Computed values

Q: What does LDA give for V₆Mo in R3̄ ((0001) in-plane biaxial strain of -1.5%)?
A: The DOS near E_F (about ±0.2 eV) is 1.469 states/eV per atom.

Q: What does PET-OMAD-S (machine-learned potential) give for Li₂BeSi in F4̄3m?
A: The lowest optical phonon frequency at Γ (imaginary shown as negative) is 334.8 cm^-1.

Q: What does LDA give for Hg4Se3Te in R3m (+2.4% biaxial strain in the (11-20) plane)?
A: The lowest optical phonon frequency at Γ (imaginary shown as negative) is 19.17 cm^-1.

Task: estimate the GGA-PBEsol result for ZrVAg in P4/nmm.
Answer: ρ(300 K) 38.4 micro-ohm cm

Task: estimate the GGA-PBEsol result for Cu2ZnSnS4 in I-42m (+0.75% uniaxial strain along [100]).
Answer: strain energy per atom 0.170 meV/atom and uniaxial normal stress (compression negative) 0.380 GPa

Task: estimate the r²SCAN result for Sc4PdAu3Ag4 in Imm2.
Answer: theoretical density 9.946 g cm⁻³, average nearest-neighbor distance ⟨d_NN⟩ 2.840 Å, lattice parameter along the a axis 4.978 Å, length of lattice vector b 9.955 Å, c-axis length 8.818 Å and average distance d_avg from Au to the 10 nearest atoms 2.900 Å

Task: estimate the r²SCAN result for monoclinic yttrium oxide in C2/m (uniaxial [100] strain of +2.25%, laterally clamped) (remark: without LO-TO splitting).
Answer: maximum zone-center phonon frequency (no LO-TO splitting) 597 cm^-1
Experiment gives unstrained Y2O3 (Ia-3) a highest zone-centre phonon of 592 cm⁻¹ (powder, Raman).

Task: estimate the SCAN result for Li₂Mg₂SbBi in P4mm.
Answer: formation energy -0.48 eV per atom

Task: estimate the r²SCAN result for Au2CuSn in R3m (-1.5% biaxial strain in the (10-10) plane, other dimensions held).
Answer: lowest optical phonon frequency at Γ (imaginary shown as negative) 81.43 cm^-1

Q: What does HISS give for Ti6O in P-31m (-1% uniaxial strain along [11-20])?
A: The cell volume per atom is 14.8 A^3/atom.
In the lab, unstrained Ti6O (P-31m) shows a volume of 15.43 Å³/atom (diffraction).

Q: What does LAK give for Sr₃AsClBr₂ in P4/mmm?
A: The cell volume per atom is 34.6 A^3/atom.

Q: What does r2SCAN+D3(BJ) give for Cs₂N₃I in P4/mbm?
A: The formation energy is -0.83 eV per atom.

Q: What does LDA give for γ-titanium aluminide?
A: The basal-plane resistivity scaling figure of merit (ρ_0λ) is 8.080 10⁻¹⁶ Ω m² and the ρλ figure of merit for c-axis transport is 10.23 10⁻¹⁶ Ω m².

Q: What does r²SCAN give for BaAu₂SnTe₄ in I222?
A: The calculated band gap is 0.36 eV.

Q: What does r²SCAN give for ordered InP₀.₈Sb₀.₂ in I4̄?
A: The formation energy is -0.33 eV per atom.

Task: estimate the r2SCAN+SOC result for Au₃Ag in Pmm2 (under an applied pressure of 1.5 GPa).
Answer: calculated band gap 0.00 eV